Computed values

Q: What does PBE0@PBE give for a sheet of PbSeO3?
A: The calculated minimum direct energy gap is 5.773 eV.

Task: estimate the PBE0 result for tetragonal Sr2MgWO6 (-1% biaxial strain in the (001) plane).
Answer: calculated minimum direct energy gap 5.179 eV
As measured, unstrained Sr2MgWO6 (I4/m) has an optical gap of 3.6 eV (at room temperature, from the onset of optical absorption).

Q: What does PBE give for KSbO3 (R-3) (+4.5% shear strain between [0001] and [11-20])?
A: The calculated minimum direct energy gap is 2.830 eV.

Task: estimate the WC result for Mg4Se3Te (P3m1) (+1.6% uniaxial strain along [1-100]).
Answer: calculated minimum direct energy gap 1.546 eV

Q: What does PBEsol give for HfS2 (P21/c)?
A: The calculated minimum direct energy gap is 1.046 eV.

Q: What does GW (G0W0 from PBE) give for ScInS3 (P3m1)?
A: The calculated minimum direct energy gap is 2.806 eV.

Q: What does PBE give for K4ZnAs2 (R-3m)?
A: The calculated minimum direct energy gap is 0.779 eV.

Task: estimate the HSE06@PBE result for Ta2O5 (Cmmm) (+3% uniaxial strain along [001]).
Answer: calculated minimum direct energy gap 4.207 eV
Experiment gives unstrained Ta2O5 (Amm2) a band gap of 4.0 eV (powder, diffuse reflectance).

Q: What does HSE06@PBE give for YInGa2O6 (P-3m1)?
A: The calculated minimum direct energy gap is 3.731 eV.

Task: estimate the HSE06@PBE result for Na3TaS4 (P-43m).
Answer: calculated minimum direct energy gap 4.553 eV

Q: What does HSE06 give for Si2N2O (Cmc21) (-3% biaxial strain in the (010) plane)?
A: The calculated minimum direct energy gap is 6.951 eV.

Q: What does HSE06 give for PbGeCO6 (P2) (at 5 GPa)?
A: The calculated minimum direct energy gap is 2.491 eV.

Task: estimate the HSE06@PBE result for GeSi2N4 (R3m) (+2.4% biaxial strain in the (11-20) plane).
Answer: calculated minimum direct energy gap 3.711 eV

Task: estimate the HSE06@PBE result for a sheet of InTe (+1% uniaxial strain in its plane, at right angles to a shortest lattice vector).
Answer: calculated minimum direct energy gap 1.891 eV

Q: What does GW (G0W0 from PBE) give for FeSi-type RuSi (+2% biaxial strain in the (001) plane) (remark: doubtful: the step to a band edge, which was taken from another method's bands, may not hold here)?
A: The calculated minimum direct energy gap is 0.484 eV.
When unstrained RuSi (P213) is measured, the band gap is 0.31 eV (activated resistivity).

Task: estimate the PBE+U result for HfSnSi2O8 (Immm).
Answer: calculated minimum direct energy gap 1.906 eV

Q: What does LDA (VWN) give for an isolated sheet of WSSe?
A: The calculated minimum direct energy gap is 1.682 eV.

Task: estimate the r2SCAN result for Hf2SiGeO8 (P2/m).
Answer: calculated minimum direct energy gap 2.406 eV

Q: What does HSE06@PBE give for Ga5AsSb4 (I-4)?
A: The calculated minimum direct energy gap is 0.751 eV.
In the lab, GaAs0.2Sb0.8 (alloy, F-43m) shows a band gap of 0.68 eV (polycrystal, 300 K, optical).

Q: What does PBEsol give for ScAlO3 (Cm) (-1.6% uniaxial strain along [100])?
A: The calculated minimum direct energy gap is 3.272 eV.

Task: estimate the rev-vdW-DF2 result for SbBN2 (P-3m1).
Answer: calculated minimum direct energy gap 2.193 eV

Task: estimate the PW91 result for an isolated sheet of SnSe (+0.75% biaxial strain in its plane).
Answer: calculated minimum direct energy gap 0.828 eV

Task: estimate the PBE0@PBE result for an isolated sheet of GaSBr (-0.5% biaxial strain in its plane).
Answer: calculated minimum direct energy gap 3.171 eV

Q: What does r2SCAN give for vacancy-ordered double perovskite Cs2TiCl6 (at 6 GPa)?
A: The calculated minimum direct energy gap is 2.518 eV.

Task: estimate the HSE06 result for TiSnS4 (I-4m2) (at 1.5 GPa).
Answer: calculated minimum direct energy gap 1.317 eV

Task: estimate the mBJ result for Zn2SeTe (P-4m2).
Answer: calculated minimum direct energy gap 2.267 eV
Experimentally, ZnSe0.5Te0.5 (alloy, F-43m) has a band gap of 2.12 eV.

Task: estimate the PBE0@PBE result for Li4SiO4 (Cmcm).
Answer: calculated minimum direct energy gap 8.008 eV

Q: What does PBEsol give for Ga3AlAs4 (P3m1) (-0.75% uniaxial strain along [0001])?
A: The calculated minimum direct energy gap is 0.592 eV.
As measured, Ga0.75Al0.25As (alloy, F-43m) has a band gap of 1.81 eV (film, 300 K, direct, reflectivity).

Task: estimate the vdW-DF-cx result for CaSrNF (R3m).
Answer: calculated minimum direct energy gap 1.930 eV

Q: What does mBJ give for cubic perovskite SnTiO3?
A: The calculated minimum direct energy gap is 1.477 eV.

Q: What does r2SCAN give for Li4SbTaO6 (C2)?
A: The calculated minimum direct energy gap is 3.339 eV.

Task: estimate the HSE06@PBE result for Mg4SnZnO6 (P2/m).
Answer: calculated minimum direct energy gap 1.934 eV